* orthorhombic TiTa₂W₃ (No. 35): HSE06 ΔHf 0.02 eV per atom
* rhombohedral CdSiF₆ (No. 148): HSE06 electron effective mass m* 0.59 m_e
* MgCd3Te4 (I-42m): PBEsol V/N 34.0 Å³ per atom
* tetragonal NaLaTiO₄ (No. 129): GW (G0W0@r2SCAN) computed minimum direct band gap 4.814 eV
* monoclinic TiGeP₂O (No. 9): HSE06 V/N 20.9 Å³ per atom
* GeAlSbSe (P3m1): BEEF-vdW V/N 30.3 Å³ per atom
* orthorhombic tantala (Ta₂O₅) (No. 59), ε_[001] = -2%, uniaxial: PET-MAD-S 1.6 (machine-learned potential) V/N 13.6 Å³ per atom; vs experimental value: unstrained Ta2O5 (Pmmm): volume = 12.73 Å³/atom (diffraction)
* Ti3S3Se2Te (R3), at 2 GPa: r2SCAN+D3(BJ) softest optical mode frequency at q = 0 (negative if unstable) 107.8 cm^-1
* trigonal TiPt₂Se₄Te₂ (No. 164), ε_[11-20] = +1%, uniaxial: LDA magnetic moment 0.00 Bohr magnetons per atom
* β-As2Te3 (R-3m), -0.8% biaxial strain in the (0001) plane: HISS computed Eg 0.62 eV; vs experimental value: unstrained As2Te3 (C2/m): band gap = 1.0 eV (298 K)
* trigonal TiVInC (No. 164): PBEsol C33 270.2 GPa, C44 106.2 GPa, Poisson's ratio (Hill) 0.208, longitudinal sound velocity vl (polycrystalline) 6.488 km s⁻¹, transverse elastic wave velocity in the polycrystal 3.940 km s⁻¹, θD^el 540.4 K
* ZrAgCu (I4mm): HSE06 Hill shear modulus 34.08 GPa, Young's modulus (Voigt–Reuss–Hill average) 93.44 GPa, C11 134.9 GPa, C12 126.7 GPa, C13 94.81 GPa, C33 185.2 GPa
* Ca2MgPd2 (Immm), +0.8% biaxial strain in the (001) plane: HSEsol computed Eg 0.00 eV
* trigonal HfTaSi₂C₄ (No. 156): PBEsol softest optical mode frequency at q = 0 (negative if unstable) 52.43 cm^-1
* trigonal BaHfV₂O₈ (No. 164): TPSSh computed Eg 4.12 eV
* tetragonal La₂InSi (No. 123): PBEsol density of electronic states g(E) within roughly 0.2 eV on either side of the Fermi level 0.650 states/eV per atom, average electron speed at the Fermi level 3.972 10⁵ m/s, Hill shear modulus 30.67 GPa, Young's modulus (Voigt–Reuss–Hill average) 78.98 GPa, C11 98.08 GPa, C12 52.41 GPa
* monoclinic K₃NaN₄Cl₂ (No. 8): PBEsol softest optical mode frequency at q = 0 (negative if unstable) 67.09 cm^-1
* monoclinic KZrSbO₅ (No. 15), in the unit cell of KZrPO₅: PBEsol softest optical mode frequency at q = 0 (negative if unstable) -83.59 cm^-1, average ε∞ 4.139, zero-frequency electronic refractive index (directional average) 2.034
* rhombohedral AlGeSb (No. 166): PET-OMAD-S (machine-learned potential) bulk modulus B0 50 GPa
* trigonal Hg₂Mg₄SeTe₅ (No. 156), ε_[11-20] = +0.8%, uniaxial: GW (G0W0@r2SCAN) computed Eg 0.77 eV
* MgCdMo2N4 (P-3m1): r²SCAN V/N 10.6 Å³ per atom
* WC-type tungsten mononitride: HSEsol density of electronic states g(E) within roughly 0.4 eV on either side of the Fermi level 0.380 states/eV per atom
* cubic Ir₂ZnGe (No. 225): r²SCAN ΔHf -0.19 eV per atom
* orthorhombic ZrSn₂ (No. 63): HSE06 bulk modulus B0 92 GPa
* tetragonal V₂In (No. 139), -3% isotropic strain within the (001) plane: N12 (remark: without LO-TO splitting) top zone-centre optical mode 305 cm^-1
* monoclinic CdSbO₂F (No. 11): LDA hole effective mass mh* harmonically averaged over directions 0.842 m_e
* cubic TiNH (No. 216): r²SCAN (remark: doubtful: the cell's symmetry or starting geometry may have kept it from a lower structure) softest optical mode frequency at q = 0 (negative if unstable) -69.42 cm^-1
* SnPbTi2O6 (P4mm): MACE-MPA-0+D3(BJ) (machine-learned potential) (remark: without LO-TO splitting) top zone-centre optical mode 894 cm^-1
* cubic AlHfIr₂ (No. 225): SOGGA11 density of electronic states g(E) within roughly 0.2 eV on either side of the Fermi level 0.882 states/eV per atom, average electron speed at the Fermi level 3.226 10⁵ m/s, orientationally averaged unscreened plasma frequency 4.875 eV, ⟨ρλ⟩ (orientational average) 8.251 10⁻¹⁶ Ω m²
* orthorhombic Mg₅S₃Te₂ (No. 44): PET-MAD-S 1.6 (machine-learned potential) Hill shear modulus 18.33 GPa, Young's modulus (Voigt–Reuss–Hill average) 48.66 GPa, highest phonon frequency at q = 0 for the cell used in the calculation 369.7 cm^-1, Poisson's ratio (Hill) 0.328, longitudinal sound velocity vl (polycrystalline) 4.916 km s⁻¹, transverse elastic wave velocity in the polycrystal 2.490 km s⁻¹
* orthorhombic Mo₅Al (No. 65): r²SCAN (remark: without LO-TO splitting) top zone-centre optical mode 363 cm^-1
* tetragonal KAlTe₂ (No. 122): r2SCAN+rVV10 ΔHf -0.90 eV per atom